(010)-oriented SnGeN2 surface (Ima2), 7.7 Å thick film | optB88-vdW | electron affinity: 3.72 eV
epsilon-InSe, sheet, N = 3 layers | PBE+D3(BJ) | electron affinity: 4.70 eV; vs expt.: InSe (layered, R3m): electron affinity 4.45 eV (few layers)
scandium indium fluoride (ScInF6) (R-3), (10-10) face, 8.1 Å thick film | r2SCAN (remark: doubtful: the cells may differ in a second way, such as a distortion that only some of them made, so their differences needn't come from the stated change) | electron affinity: 4.87 eV
magnesium cadmium zinc sulfide (Mg2CdZn2S5) (R3m), (11-20) face, 7.9 Å thick film | PBE | electron affinity: 3.54 eV
Zn2PBr (R3m), sheet, 1 ML | LDA (remark: doubtful) | electron affinity: 4.18 eV
cadmium mercury telluride (CdHgTe2) (P3m1), (11-20) face, 9.2 Å thick film | PBEsol | electron affinity: 4.04 eV
zirconium platinum selenide (ZrPtSe4), sheet | PBE | electron affinity: 4.67 eV
hexagonal diamond Si (P63/mmc), (11-20) surface, 11.5 Å film, hydrogen-capped | PBE0@PBE | electron affinity: 2.92 eV
Hf2S3Se, neutral vacant sulfur site (VS) (site 1 of 3) in a sheet, 36-atom host supercell | HSE06 (remark: doubtful) | electron affinity: 4.63 eV
PtTiSe2Te2 (Cm), sheet, N = 3 layers | r2SCAN+D3(BJ) (remark: doubtful) | electron affinity: 4.77 eV
α-MoHg2O4, sheet, N = 2 layers | HSE06@PBE | electron affinity: 4.28 eV
Sb2SSeTe (R3m), sheet, N = 2 layers | r2SCAN+D4 (remark: doubtful) | electron affinity: 4.45 eV